DFT results

We ran GGA-PBEsol on YPtSn [F-43m] and found that its energy of formation is -1.0 eV per atom. We ran GGA-PBEsol on ScMn2Sb2 [P-3m1] (-1.2% biaxial strain in the (0001) plane) and found that its density of states within about 0.2 eV of the Fermi level is 0.821 states/eV per atom, its largest spin moment on one atom is 3.230 μB, its energy relative to the unstrained cell is 2.244 meV/atom and its mean in-plane stress, positive in tension is -1.141 GPa. When CdZnSSe [P3m1] (+0.75% biaxial strain in the (0001) plane) is calculated with Stillinger-Weber (force field), the volume is 24 Å³ per atom. In the lab, In0.5Ga0.5N (alloy, wurtzite, P63mc) shows a band gap of 1.75 eV (film, 295 K, optical absorption). When InGaN$_{2}$ [#115] is calculated with HSE06@PBE, the calculated band gap is 1.1 eV. In experiments on unstrained BaMnO3 (hexagonal, P63/mmc), the ordered moment is 3 μB (for Mn, 1.8 K). We ran GGA-PBEsol on barium manganite (BaMnO$_{3}$) [#160] (+4.5% biaxial strain in the (0001) plane, other dimensions held) and found that its largest spin moment on one atom is 2.602 μB, its energy relative to the unstrained cell is 40.03 meV/atom and its mean in-plane stress, positive in tension is 10.55 GPa. We ran MS2 on FeMo$_{2}$ [#164] (P-3m1 order with 67% unlike pairs) and found that its density of states within about 0.4 eV of the Fermi level is 0.758 states/eV per atom, its spin polarisation near the Fermi level is 20.77 % and its largest spin moment on one atom is 1.837 μB. When SiGe [Iba2] (+3.6% biaxial strain in the (001) plane, other dimensions held) is calculated with GFN1-xTB (tight binding), the density of states within about 0.2 eV of the Fermi level is 0.058 states/eV per atom, the energy relative to the unstrained cell is 23.59 meV/atom and the mean in-plane stress, positive in tension is 4.134 GPa. We ran LDA on B$_{2}$NAs [#187] (on the lattice of B2NP) (remark: without LO-TO splitting) and found that its top optical phonon is 1387 cm⁻¹. We ran LDA on CdHgTe$_{2}$ [#156] (at 4 GPa) and found that its lowest optical phonon at the zone centre (negative if imaginary) is 13.09 cm⁻¹. We ran GGA-PBE on IrPdNi6Si8 (iridium palladium nickel silicide) [Pm] and found that its density of states within about 0.4 eV of the Fermi level is 0.276 states/eV per atom. We ran GGA-PBEsol on yttrium niobate (YNbO$_{4}$) [#115] and found that its energy of formation is -3.1 eV per atom. When cubic RbPbI3 [Pm-3m] is calculated with r²SCAN, the energy of formation is -1.2 eV per atom.